HSE06+D3 predicts that TlLuSe₂ (space group R3̄m) has a calculated Eg^dir of 2.46 eV, a crystal density of 8.36 g/cc and an energy above the convex hull of competing phases of -81 meV atom⁻¹. r2SCAN+D3 predicts that LuAl₃C₃ (space group P6₃/mmc) has a calculated Eg^dir of 1.47 eV. HSE06 hybrid DFT gives K2As (space group R-3m) a calculated Eg^dir of 0.67 eV. HSE06 hybrid DFT predicts that Ra₂ScNbO₆ (space group Fm3̄m) has a calculated Eg^dir of 4.25 eV. HSE06 hybrid DFT predicts that RbBF4 (space group I-42m) has a calculated Eg^dir of 9.99 eV. HSE06 hybrid DFT gives wurtzite MgTe a calculated Eg^dir of 3.31 eV. Experiment gives it a band gap of 3.49 eV (β, wurtzite, direct). r2SCAN meta-GGA predicts that AgAlO2 (space group P63/mmc) has a calculated Eg^dir of 3.00 eV. HSEsol predicts that Rb₂InH₃ (space group P3̄m1) has a calculated Eg^dir of 1.84 eV, a crystal density of 3.39 g/cc and an energy above the convex hull of competing phases of 40 meV atom⁻¹. HSE06 hybrid DFT gives CaYO₂(NO₂) (space group Cm) a calculated Eg^dir of 4.13 eV, a crystal density of 3.53 g/cc and an energy above the convex hull of competing phases of 127 meV atom⁻¹. HSE06 hybrid DFT gives CsAlTe₂ (space group I4/mcm) a calculated Eg^dir of 2.96 eV. HSE06 hybrid DFT predicts that RbBaBi (space group P6₃/mmc) has a calculated Eg^dir of 0.50 eV. HSE06 hybrid DFT predicts that BaTeO₃ (space group P2₁/m) has a calculated Eg^dir of 3.90 eV. In experiments on it, the smallest direct gap is 3.8 eV (powder, diffuse reflectance). DFT (PBE) predicts that Cs₂SiAs₂ (space group Ibam) has a calculated Eg^dir of 1.28 eV. HSE06 hybrid DFT predicts that antiperovskite Ca₃BiN (space group Pm3̄m) has a calculated Eg^dir of 1.03 eV. r2SCAN meta-GGA predicts that LiNdO₂ (space group Cmcm) (remark: 4f levels left out) has a calculated Eg^dir of 3.28 eV. r2SCAN meta-GGA gives Li₄PbO₄ (space group Cmcm) a calculated Eg^dir of 1.95 eV. HSE06 hybrid DFT gives Cs2SO4 (space group P63mc) a calculated Eg^dir of 7.06 eV. DFT (PBE) predicts that LiScI₄ (space group C2) has a calculated Eg^dir of 3.02 eV. HSE06 hybrid DFT gives Na₂ZnSiSe₄ (space group C2) a calculated Eg^dir of 3.39 eV. HSE06 hybrid DFT gives NaVMoO₆ (space group Cm) a calculated Eg^dir of 4.28 eV. PBE0 predicts that KMg(CO₃)(HCO₃)·H₂O (space group P2₁) has a calculated Eg^dir of 7.22 eV, a crystal density of 2.06 g/cc and an energy above the convex hull of competing phases of 32 meV atom⁻¹. r2SCAN+rVV10 gives KF₃ (space group I4/mcm) a calculated Eg^dir of 3.02 eV. r2SCAN+U gives Na₄Fe₅O₁₀ (space group P1̄) a calculated Eg^dir of 0.65 eV. HSE06 hybrid DFT predicts that Ba2BeAs2 (space group Ibam) has a calculated Eg^dir of 1.18 eV. HSE06 hybrid DFT predicts that Bi₃IrS₃ (space group R3) has a calculated Eg^dir of 0.93 eV. HSE06 hybrid DFT gives WMo₂S₅ (space group Cm) a calculated Eg^dir of 0.89 eV. HSE06 hybrid DFT predicts that Li₄CrN₃ (space group C2/m) has a calculated Eg^dir of 2.39 eV. HSEsol predicts that CsGeCl₃ (space group P6₃mc) has a calculated Eg^dir of 4.71 eV, a crystal density of 3.00 g/cc and an energy above the convex hull of competing phases of 30 meV atom⁻¹. Experiment gives CsGeCl3 (hexagonal) a density of 3.15 g/cm³ (298 K). HSE06 hybrid DFT gives NaSbSe2 (space group R-3m) a calculated Eg^dir of 1.38 eV. Experimentally, NaSbSe2 (Fm-3m) has a band gap of 1.3 eV (298 K, approximate). HSE06 hybrid DFT gives trigonal Cs₃Bi₂Cl₉ a calculated Eg^dir of 3.93 eV. When Cs3Bi2Cl9 (Pnma) is measured, the smallest direct gap is 4.42 eV (295 K, continuum onset). HSE06 hybrid DFT gives Ca2ScAlO5 (space group Ima2) a calculated Eg^dir of 5.19 eV. HSE06 hybrid DFT gives YAlN2 (space group P4/nmm) a calculated Eg^dir of 1.51 eV and a crystal density of 5.04 g/cc.